Simulation summary

Calculations on ZrGaZn$_{2}$ (space group #139) with DFT (PBEsol) yield an electronic density of states near the Fermi level (within about 0.2 eV) of 0.538 states/eV per atom, a mean Fermi velocity ⟨v$_{F}$⟩ of 5.598 10⁵ m/s, a polycrystalline shear modulus in the Voigt-Reuss-Hill approximation of 40.21 GPa, a Young's modulus E in the Hill approximation of 106.7 GPa, a C$_{11}$ of 171.7 GPa and a C$_{12}$ of 89.14 GPa.

Calculations on AlB2-type MgB2 (space group P6/mmm) (+1.5% shear strain between [1-100] and [11-20]) with CHGNet 0.3.0 (machine-learned potential) (remark: without LO-TO splitting) yield a maximum zone-center phonon frequency (no LO-TO splitting) of 528 cm-1.

Calculations on Sr$_{2}$La$_{2}$O$_{2}$S$_{3}$ (space group #12) with DFT (LDA) yield a formation energy per atom of -2.8 eV per atom.

With WC, we obtain for Pd$_{3}$Zn (space group #221) (under biaxial strain of +0.75% in the (001) plane) an atomic volume of 14 Å^3/atom.

With DFT (r2SCAN), we obtain for WV$_{3}$C$_{4}$ (space group #25) (in the WMo$_{3}$C$_{4}$ lattice) an average nearest-neighbor distance ⟨d$_{NN}$⟩ of 2.179 Å and an average V-site bond length (6 nearest neighbors) of 2.193 Å.

With DFT (LDA), we obtain for MgCdZn$_{5}$Se$_{7}$ (space group #160) a formation energy per atom of -0.6 eV per atom.

Calculations on Rh2ZnGe (space group P4/mmm) with HSE12s (remark: without LO-TO splitting) yield a maximum zone-center phonon frequency (no LO-TO splitting) of 241 cm-1.

With PET-OMat-S (machine-learned potential), we obtain for CoNiGe$_{2}$ (space group #26) an atomic volume of 13 Å^3/atom.

Calculations on ordered MoAs$_{0.5}$P$_{0.5}$ (space group #44) with HISS yield an electronic density of states near the Fermi level (within about 0.2 eV) of 0.413 states/eV per atom and a mean Fermi velocity ⟨v$_{F}$⟩ of 5.180 10⁵ m/s.

Calculations on Li3RhO4 (space group Cmmm) (+2% biaxial strain in the (010) plane, other dimensions held) with DFT (LDA) yield a total magnetic moment per atom of 0.0 μB per atom.

Calculations on In$_{3}$Al$_{2}$GaSb$_{6}$ (space group #157) with sX-LDA yield a CBM effective mass of 0.08 m_0.

Calculations on LaSbO4 (space group C2/c) with r2SCAN+D4 (remark: without LO-TO splitting) yield a maximum zone-center phonon frequency (no LO-TO splitting) of 721 cm-1.

With r2SCAN+rVV10, we obtain for ordered Sc$_{2}$Hf$_{0.5}$Zr$_{0.5}$Co$_{3}$ (space group #139) an atomic volume of 16 Å^3/atom.

Calculations on GeSi$_{5}$ (space group #119) with DFT (r2SCAN) (remark: without LO-TO splitting) yield a maximum zone-center phonon frequency (no LO-TO splitting) of 504 cm-1.

Calculations on Cu$_{2}$AlBS$_{4}$ (space group #82) (under biaxial strain of +1.6% in the (001) plane) with hybrid DFT (HSE06) yield an atomic volume of 17 Å^3/atom.

With DFT (r2SCAN), we obtain for SnGe12Si3 (space group P3m1) (+1.5% biaxial strain in the (0001) plane) (remark: without LO-TO splitting) a maximum zone-center phonon frequency (no LO-TO splitting) of 393 cm-1.

Calculations on Y$_{2}$FeZnC (space group #123) with HSE12s yield a C$_{33}$ of 365.3 GPa, a C$_{44}$ of 50.95 GPa, a Poisson's ratio (Voigt–Reuss–Hill average) of 0.235, a longitudinal wave velocity of the polycrystalline aggregate of 5.898 km/s, a polycrystalline shear wave velocity of 3.472 km/s and a Debye temperature from elastic wave velocities of 439.3 K.

Calculations on Sc$_{2}$Co$_{3}$Ga (space group #166) (-1% [1$\bar{1}$00] uniaxial strain) with DFT (PBEsol) yield an atomic volume of 14 Å^3/atom.

With r2SCAN+D3(BJ)-ATM, we obtain for LiLuSi$_{2}$O$_{6}$ (space group #148) a CBM effective mass of 0.62 m_0.

Calculations on BeHF (space group I212121) (-2% biaxial strain in the (100) plane) with DFT (PBEsol) (remark: without LO-TO splitting) yield a maximum zone-center phonon frequency (no LO-TO splitting) of 2010 cm-1.

With hybrid DFT (HSE06), we obtain for YNiAs (space group #194) a lowest zone-centre optic mode frequency (negative when imaginary) of 79.08 cm-1.

Calculations on RuGe2Al6 (space group P-62m) with PET-OMat-S (machine-learned potential) yield a bulk modulus of 82 GPa.

With hybrid DFT (HSE06), we obtain for ordered AgIn$_{0.5}$Al$_{0.5}$SSe (space group #1) a lowest zone-centre optic mode frequency (negative when imaginary) of 34.95 cm-1.

With HSE03, we obtain for SmNi₂P₂ (space group Fmmm, orthorhombic) (+3% biaxial strain in the (001) plane, other dimensions held) a calculated band gap E$_{g}$ of 0.0 eV.

Calculations on PN2Cl5 (space group P1) with rev-vdW-DF2 yield an atomic volume of 26 Å^3/atom.

With DFT (PBEsol), we obtain for cubic antiperovskite Sr$_{3}$GeO an atomic volume of 25 Å^3/atom. In the lab, Sr3GeO (Pnma) shows a volume of 25.73 Å³/atom (diffraction).

With DFT (PBEsol), we obtain for LiTl4F5 (space group I4/m) a lowest zone-centre optic mode frequency (negative when imaginary) of 39.68 cm-1, a direction-averaged optical dielectric constant of 4.673 and an orientationally averaged refractive index in the long-wavelength limit of 2.162.

With v2-sregTM, we obtain for ordered In$_{0.25}$Ga$_{0.5}$Al$_{0.25}$Sb (space group #111) a calculated band gap E$_{g}$ of 0.4 eV.

With PET-OMat-S (machine-learned potential), we obtain for Ti$_{2}$PdCoZn$_{2}$In$_{2}$ (space group #115) a C$_{44}$ of 42.69 GPa, a Poisson's ratio (Voigt–Reuss–Hill average) of 0.391, a longitudinal wave velocity of the polycrystalline aggregate of 4.413 km/s, a polycrystalline shear wave velocity of 1.866 km/s and a Debye temperature from elastic wave velocities of 249.4 K.

Calculations on CaNi3ZnAl (space group P2/m) with HSE12s+SOC yield a calculated band gap E$_{g}$ of 0.0 eV.

Calculations on CdIn$_{2}$GeO$_{6}$ (space group #148) with B1WC yield a calculated minimum vertical band gap of 2.389 eV.

Calculations on antiperovskite Co$_{3}$ZnC with MACE-MPA-0 (machine-learned potential) yield an atomic volume of 10 Å^3/atom.